Simulation summary

Compound	Space group	System	Method	Remark	Result	lab value
NaLiClI	Cc, monoclinic	-	r2SCAN meta-GGA	-	theoretical band gap 4.54 eV	-
ScOBr	Imma, orthorhombic	-	BEEF-vdW	without LO-TO splitting	highest zone-center phonon frequency 540 cm-1	-
HfGe2Si3N8	R-3m	-	DFT-LDA	-	formation energy -0.97 eV/atom	-
Sr₄AsI₅	C2/m, monoclinic	-	rev-vdW-DF2	-	hole mass (harmonic mean over directions) 0.704 m_e	-
Ga₄P₃As	P3m1, trigonal	-	optB86b-vdW	-	theoretical band gap 0.94 eV	GaP0.75As0.25 (alloy, F-43m): band gap 2.12 eV (300 K, indirect, single-crystal epitaxial film, optical measurement)
MgScAlHfN4	P2/m	-	DFT (PBEsol)	-	formation energy -1.52 eV/atom	-
As2S3	Pnma	-	DFT-LDA	-	volume 19.9 Å³/atom	As2S3 (P21/c): volume 23.14 Å³/atom (diffraction)
InAl₄Sb₅	I4̄, tetragonal	-	PET-OMAD-S (machine-learned potential)	-	elastic constant C44 34.87 GPa; Poisson's ratio (Hill average) 0.268; Vickers hardness (empirical estimate) 4.061 GPa; longitudinal speed of sound in a polycrystal 4.302 km/s; transverse speed of sound in a polycrystal 2.420 km/s; elastic Debye temperature 257.8 K	-
La₂FeNiO₆	R3̄, rhombohedral	-	r2SCAN meta-GGA	doubtful	formation energy -2.63 eV/atom	-
TiTaInC	P6̄m2, hexagonal	-	r2SCAN meta-GGA	-	resistivity from phonons at 300 K (in the basal plane) 22.40 μΩ cm; resistivity from phonons at 300 K (along c) 47.07 μΩ cm; electron-phonon coupling constant λ 0.259; electrons' mean free path at 300 K 9.838 nm	-
SrCaRu₂Ge₂	P4mm, tetragonal	-	r2SCAN meta-GGA	-	density of states within about 0.2 eV of the Fermi level 0.323 states/eV per atom; Drude plasma energy (mean over directions) 1.725 eV; Drude plasma energy (in the basal plane) 2.023 eV; Drude plasma energy (along c) 0.859 eV; resistivity times mean free path, ρλ (mean over directions) 51.19 10⁻¹⁶ Ω m²; resistivity times mean free path, ρλ (in the basal plane) 38.37 10⁻¹⁶ Ω m²	-
Ga₃AlBP₅	R3m, rhombohedral	-1.5% uniaxial strain along [11-20]	DFT (PBEsol)	-	theoretical band gap 0.70 eV	-
BaCu3O4	Cmmm	+4.5% uniaxial strain along [001], other dimensions held	sX-LDA	doubtful	net magnetic moment 0.12 μB/atom	-
PdAuAgIn	I-4m2	-	HISS	-	lowest optical phonon at the zone centre (negative if imaginary) 87.58 cm⁻¹	-
Na₂CdSiSe₄	I4̄, tetragonal	-	r2SCAN meta-GGA	-	mean electron effective mass 0.25 m_e	-
PtCuIn₄	I422, tetragonal	-	r2SCAN meta-GGA	-	phonon-limited resistivity at 300 K 14.0 μΩ cm	-